DFT results

Q: What does PBEsol give for monoclinic K₄CdZnSn₂ (C2/m, #12)?
A: The ρ_calc is 3.380 g/cm^3, the average nearest-neighbor distance is 3.148 Å, the a-axis lattice constant is 8.331 Å, the length of lattice vector b is 10.77 Å, the lattice constant c is 6.262 Å and the angle between the a and c axes of the conventional cell is 91.21 °.

Measurements on C10F8 (P21/c) find a volume of 11.76 Å³/atom (100 K, diffraction).
Task: estimate the r2SCAN+D3(BJ) result for C10F8 (P21/c).
Answer: cell volume per atom 12.0 Å³/atom